First-principles data

Hf2PdZn in P4/mmm was studied in r2SCAN, where its theoretical E_gap equals 0.00 eV. Within rev-vdW-DF2, a two-dimensional (2D) nanosheet of germanium carbide (GeC) (parallel-stacked bilayer, C on top of Ge) is found to have a theoretical minimum vertical band gap of 1.576 eV. Within MACE-MPA-0 (machine-learned potential), rhombohedral aluminum monoxycarbide (Al2CO) in R3m is found to have a polycrystalline shear modulus in the Voigt-Reuss-Hill approximation of 79.55 GPa, a Hill Young's modulus E_H of 202.9 GPa, an elastic tensor component C11 of 321.5 GPa, an elastic tensor component C12 of 136.4 GPa, an elastic tensor component C13 of 69.59 GPa and an elastic tensor component C33 of 211.9 GPa. tetragonal Al2Co4TiW in P4/mmm (superlattice with 1/1 periodicity) was studied in PW91 (remark: doubtful: it includes the strain energy of another functional's geometry), where its formation energy equals -0.32 eV/atom. monoclinic ordered Zr0.5Ti0.5Cl4 in P2 (superlattice with 1/1 periodicity) was studied in PBE+D3(BJ) (remark: doubtful), where its harmonic mean of the directional hole effective masses equals 1.940 m_0. Within PBE, monoclinic NbO8Sc2Ta in P2 (superlattice with 1/1 periodicity) is found to have an average electron effective mass of 1.95 m_0. layered hexagonal aluminum nitride was studied in PBE, where its unit-cell parameter a equals 3.312 Å, its cell length c equals 4.187 Å, its volumetric mass density equals 3.422 g/cm3, its mean NN distance equals 1.912 Å and its mean Al–neighbor distance (5 nearest neighbors) equals 1.985 Å. As measured, AlN (phase not stated) has a density of 3.26 g/cm³ (298 K, hexagonal). tetragonal S2SeTeZn4 in P-4m2 (superlattice with 2/2 periodicity) was studied in PBEsol, where its volumetric mass density equals 5.031 g/cm3, its mean NN distance equals 2.391 Å, its unit-cell parameter a equals 3.970 Å, its cell length c equals 22.29 Å, its mean Se–neighbor distance (4 nearest neighbors) equals 2.434 Å and its mean Te–neighbor distance (4 nearest neighbors) equals 2.569 Å. A two-dimensional (2D) nanosheet of SbScTe3 was studied in HSE06 (remark: doubtful), where its E_vac − E_VBM equals 4.85 eV. A two-dimensional (2D) nanosheet of tungsten ditelluride (WTe2) (double layer, interlayer rotation 180°, Te at the W top site) was studied in r2SCAN, where its E_vac − E_VBM equals 4.76 eV. Ta6BSi2 in P-62m was studied in PET-OMAD-S (machine-learned potential), where its B_0 equals 205 GPa. A two-dimensional (2D) nanosheet of BiSSbTe2 (parallel-stacked bilayer, Te on top of Sb) was studied in PBE+D3, where its theoretical E_gap equals 0.63 eV. Within PBE, rhombohedral As3Ga2In2Sb in R3m is found to have a unit-cell parameter a of 4.300 Å, a cell length c of 42.45 Å, a volumetric mass density of 5.243 g/cm3, a mean NN distance of 2.594 Å and a mean In–neighbor distance (4 nearest neighbors) of 2.702 Å. tetragonal GeO8SiZr2 in I-4 was studied in MACE-MPA-0 (machine-learned potential), where its formation energy equals -2.94 eV/atom. Within PBEsol, NaLaSn2O6 in P4/mmm (remark: doubtful) is found to have a harmonic mean of the directional hole effective masses of 1.991 m_0. KTaO3 in Pm-3m was studied in MACE-MPA-0 (machine-learned potential), where its formation energy equals -2.82 eV/atom. As measured, it has a formation enthalpy of -1408 kJ/mol (perovskite, powder, calorimetry). orthorhombic As2Ni4PSb in Pmm2 (superlattice with 2/2 periodicity) was studied in PET-OMat-S (machine-learned potential), where its formation energy equals -0.28 eV/atom. Within rev-vdW-DF2, a two-dimensional (2D) nanosheet of PbSb2Te4 is found to have a theoretical E_gap of 0.81 eV. rhombohedral CaCl4Pb in R-3m (superlattice with 1/1 periodicity) was studied in PBEsol, where its average electron effective mass equals 0.72 m_0. Within HSE06, a two-dimensional (2D) nanosheet of Bi2GeTe4 (remark: doubtful) is found to have an E_vac − E_VBM of 4.78 eV. trigonal ordered Al0.5Ga0.5As in P3m1 (superlattice with 3/3 periodicity) was studied in HSE06@PBE, where its theoretical E_gap equals 1.57 eV. Within BLYP+D3(BJ), InAlAsSb in Pmm2 is found to have a theoretical E_gap of 0.26 eV. Within r2SCAN, CsKAl2F8 in P-4m2 (1 + 1 superlattice) is found to have a harmonic mean of the directional hole effective masses of 4.640 m_0. Within PBEsol, tetragonal Cd3MgS2Se2 in P-42m (superlattice with 2/2 periodicity) is found to have a theoretical E_gap of 1.04 eV. monoclinic S2SeSn2Te in Pm was studied in SevenNet-l3i5 (machine-learned potential) (remark: doubtful: it relaxed to a cell whose proportions differ from the given one's by over 8%), where its polycrystalline shear modulus in the Voigt-Reuss-Hill approximation equals 6.02 GPa, its Hill Young's modulus E_H equals 16.16 GPa and its max. Γ phonon freq. (computed cell) equals 286.5 1/cm. monoclinic PdSnTe2 in P2_1/m was studied in LDA (remark: doubtful: it includes the strain energy of another functional's geometry), where its formation energy equals -0.23 eV/atom. A two-dimensional (2D) nanosheet of STeW (double layer, interlayer rotation 180°, S at the W top site) was studied in LDA (remark: doubtful), where its conduction band minimum below the vacuum level equals 3.34 eV. Within PBE+D3(BJ)-ATM, tetragonal O4TiW in P-42_1m (superlattice with 2/2 periodicity) is found to have a formation energy of -2.43 eV/atom. Within LDA, trigonal BGaPSb in P3m1 is found to have a formation energy of -0.02 eV/atom. Within MACE-MPA-0 (machine-learned potential), Ti2MoWC2 in P3m1 (1 + 1 superlattice) is found to have an elastic tensor component C44 of 46.66 GPa. orthorhombic AgAuCo2Fe4 in Pmmm (superlattice with 2/2 periodicity) was studied in PBE, where its formation energy equals 0.16 eV/atom. Within PBE+D3, a two-dimensional (2D) nanosheet of cadmium bromide (CdBr2) (bilayer, 180° twist, Br on top of Br) is found to have an adhesion energy between the two layers of 0.128 J/m^2.